Calculated properties

| Crystal | Space group | Case | Functional | Remark | Result | lab value |
|---|---|---|---|---|---|---|
| ordered Cs2Na0.5Li0.5SbCl6 | #139 | - | PBEsol | - | density 3.437 g/cm³; mean distance to the nearest neighbour 2.816 Å; lattice constant a 10.61 Å; lattice constant c 10.56 Å; mean distance from Li to its 6 nearest neighbours 2.629 Å; mean distance from Na to its 6 nearest neighbours 2.746 Å | - |
| Zr2PtNi | Amm2 | (010) surface, 5.1 Å film | PBEsol | - | mean distance to the nearest neighbour 2.637 Å; distance between the film's outermost nuclei 3.465 Å; shortest distance between two atoms 2.609 Å | - |
| (11-20) Sn2GeSeTe2 surface | #156 | 6.5 Å thick film | PBEsol | doubtful: it includes the strain energy of another functional's geometry | surface energy 0.42 J/m2 | - |
| ordered Cd0.5Zn0.5S0.5Se0.5 | #25 | neutral sulfur vacancy, +0.75% biaxial strain in the (100) plane ({100} in the parent tetragonal cell), 32-atom supercell, referenced to the pure elements | r2SCAN+rVV10 | - | defect formation energy 3.30 eV | - |
| ordered ZnSe0.375S0.125Te0.5 | #119 | - | PET-OMAD-S (machine-learned potential) | - | energy of formation -0.53 eV/atom | - |
| (0 0 1) MgSiO3 surface | #12 | 11.0 Å thick film | SevenNet-0 (machine-learned potential) | - | surface energy 1.44 J/m2 | - |
| MnTiO3 | R3c | - | r²SCAN | not the ground state | volume 10.7 Å³/atom | MnTiO3 (R-3): volume 10.89 Å³/atom (diffraction) |
| fluorite-type Al2Cu | Fm-3m | neutral Cu vacancy, 24-atom cell | SCAN | - | density of states within about 0.4 eV of the Fermi level 0.284 states/eV per atom | - |
| ordered Sn0.5Ge0.5S0.5Te0.5 | #160 | - | PET-OMAD-S (machine-learned potential) | - | lowest optical phonon at the zone centre (negative if imaginary) 68.71 cm⁻¹ | - |
| GeSi2C2Sn | Cm | (010) surface, 5.2 Å film | r²SCAN | doubtful: it includes the strain energy of another functional's geometry | surface energy 1.50 J/m2 | - |
| PbSiN2 | #156 | sheet, 3L | SCAN | - | theoretical band gap 0.00 eV | - |
| Sc2AlRu | #123 | - | PBE | - | elastic Debye temperature 434.3 K | - |
| TaSbO5 | #6 | - | PBEsol | - | lattice constant a 3.865 Å; lattice constant b 3.835 Å; lattice constant c 6.744 Å; density 6.585 g/cm³; mean distance to the nearest neighbour 1.924 Å; mean distance from Ta to its 6 nearest neighbours 1.993 Å | - |
| ordered Si0.125Ge0.875 | #215 | - | r²SCAN | - | volume 22.5 Å³/atom | - |
| In3GaAs3Bi | #38 | sulfur incorporated on the arsenic sublattice (next to 2 Ga and 2 In), 1 out of 12 | r²SCAN | - | substitution energy 0.05 eV | - |
| MnGe | P213 | (001) surface, 4.8 Å film | MACE-MPA-0 (machine-learned potential) | - | surface energy 1.12 J/m2 | - |
| CdZn2O3 | #156 | nitrogen incorporated on the oxygen sublattice (next to 4 Zn), 8.33% N-doped | LDA | - | net spin moment of the cell 0.915 μB; largest spin moment on one atom 0.369 μB | - |
| Sc2BC2 | #139 | - | PET-OMat-S (machine-learned potential) | - | volume 11.9 Å³/atom | - |
| (0 0 1) CuAuSn surface | #139 | 19.4 Å thick film | PBE | - | work function 4.52 eV | - |
| wurtzite MgO | P63mc | (10-10) surface, 11.4 Å film | SevenNet-0+D3(BJ) (machine-learned potential) | - | surface energy 1.63 J/m2 | MgO (phase not stated): surface energy 1.2 J/m² (single crystal, effective cleavage initiation energy, approximate mean, precracked and tested at 77 K, double-cantilever beam cleavage) |
| (0 0 1) CrB-type ScSi surface | #63 | 7.3 Å thick film | PBEsol | - | surface energy 1.61 J/m2 | - |
| (10-11) hcp Rh surface | #194 | 6.2 Å thick film | MEAM (force field) | - | surface energy 2.75 J/m2 | - |
| Ti3Ta2NbC6 | #12 | - | PET-OMat-S (machine-learned potential) | - | energy of formation -0.79 eV/atom | - |
| (1 0 0) YRh2Si2 surface | #139 | 6.0 Å thick film | r²SCAN | - | work function 4.23 eV | - |
| beta-cristobalite SiO2 | #122 | neutral silicon vacancy, (001)-oriented, in-plane biaxial strain of +1%, supercell size 24 atoms | PBE | doubtful | largest spin moment on one atom 0.502 μB | - |
| GeS | R3m | neutral H interstitial, 32-atom cell | PBEsol | - | largest shift of a host atom 0.341 Å | - |
| SnPt2SSe5 | #8 | sheet, number of layers: 1 | vdW-DF-cx | - | theoretical band gap 1.02 eV | - |
| InBr | #63 | - | PBE0@PBE | - | theoretical band gap 2.12 eV | band gap 2.13 eV (single crystal, 2 K, wavelength-modulated absorption) |
| delta′-Ti2N | I41/amd | (110) surface, 7.3 Å film | PBE | - | work function 3.30 eV | - |
| (1 0 1) InTe surface | #140 | 8.1 Å thick film | HSEsol | - | ionization energy 4.56 eV | - |
| KNa2AsO4 | I-42m | - | PBEsol | - | theoretical band gap 3.63 eV | - |
| Ru | - | (10-10) film, about 9 Å thick, with Co for the outermost Ru | PBE | - | net moment 0.38 μB/atom | - |